First-principles data

* ferroelectric orthorhombic ZrO₂, +2% (001) biaxial strain, out-of-plane dimension fixed: DFT (PBE) theoretical minimum direct energy gap 3.924 eV [observed: unstrained ZrO2 (monoclinic, P21/c): smallest direct gap 5.3 eV (electron energy loss spectroscopy)]
* Sn₂F₃I (space group No. 63), +1% strain applied along the [100] axis: r²SCAN+D3(BJ) theoretical minimum direct energy gap 2.885 eV
* Sr₂HfSnO₆ (space group No. 12), pressurized to 8 GPa: HSE06@PBE theoretical minimum direct energy gap 6.542 eV
* GeSi2O6 (space group C2), +2.4% biaxial strain in the (010) plane: DFT (PBEsol) theoretical minimum direct energy gap 4.351 eV
* zinc-blende BP (space group No. 216), -3% strain applied along the [110] axis: HSE06@PBE theoretical minimum direct energy gap 3.782 eV [observed: BP (F-43m): smallest direct gap 4.25 eV (film, photo- and electroreflectance)]
* NaLiS₂ (space group No. 156): PBE+D3(BJ)-ATM theoretical minimum direct energy gap 1.157 eV
* InAlPAs (space group No. 6), +1.5% strain applied along the [010] axis: HSE06@PBE theoretical minimum direct energy gap 1.711 eV
* ilmenite-type NaBiO₃: PBE0@PBE theoretical minimum direct energy gap 3.417 eV
* CuAgCl₂ (space group No. 115), pressurized to 1 GPa: PBE0 theoretical minimum direct energy gap 2.779 eV
* HfSiO₄ (space group No. 216), with the lattice vectors of TiSiO₄: PBEsol0 theoretical minimum direct energy gap 7.260 eV
* CdSO₄ (space group No. 63): MS2 theoretical minimum direct energy gap 4.047 eV
* In3TeSeS (space group Cm), -1% biaxial strain in the (100) plane: HSE06 hybrid DFT (remark: doubtful: the step to a band edge, which was taken from another method's bands, may not hold here) theoretical minimum direct energy gap 0.962 eV
* Li₂TaNbO₆ (space group No. 12), -2.4% strain applied along the [100] axis: DFT (PBE) theoretical minimum direct energy gap 3.767 eV
* CaCl2, sheet: HSE06 hybrid DFT theoretical minimum direct energy gap 7.528 eV
* Mo₂S₃Se (space group No. 156), [112̄0], [0001] shear strain component = +2.4%: GFN1-xTB (tight binding) (remark: doubtful: it relaxed to a cell whose proportions differ from the given one's by over 8%) theoretical minimum direct energy gap 0.935 eV
* Hg3AsSe4I (space group P63mc), at 4.5 GPa: DFT (PBEsol) theoretical minimum direct energy gap 1.220 eV